DFT results

When SrSn₂As₂ (space group R-3m, rhombohedral) is calculated with r²SCAN+rVV10, the volume is 27.5 Å³/atom. As measured, SrSn2As2 (R-3m) has a volume of 27.27 Å³/atom (diffraction). When HfPtSi (space group Pnma) is calculated with r²SCAN with spin-orbit coupling, the inversion energy by r2SCAN (negative if inverted) is -2.21 eV. We ran r²SCAN+rVV10 on CsAsSe₃ (space group P2₁/c, monoclinic) and found that its magnetic moment is 0.00 μB/atom. We ran HSE06 hybrid DFT on Cu₂InAlSe₄ (space group I-4, tetragonal) and found that its calculated least direct gap is 1.48 eV and its calculated band gap with spin-orbit coupling is 1.40 eV. We ran optB86b-vdW on Ge7RuF32 (space group I-43m) and found that its formation energy is -2.28 eV/atom. When rhombohedral Bi₂Te₃ is calculated with r²SCAN+rVV10, the volume is 35.1 Å³/atom. Measurements on Bi2Te3 (R-3m) find a volume of 33.95 Å³/atom (diffraction). We ran r2SCAN meta-GGA on Ti₄N (space group P2/m, monoclinic) and found that its volume is 14.5 Å³/atom. When Mn₂Pd₃ (space group I4/mmm, tetragonal) is calculated with r2SCAN meta-GGA, the density is 9.63 g/cm³, the energy above competing phases is 18 meV/atom, the cohesive energy is 4.23 eV/atom and the states at Fermi level is 0.28 per eV per atom.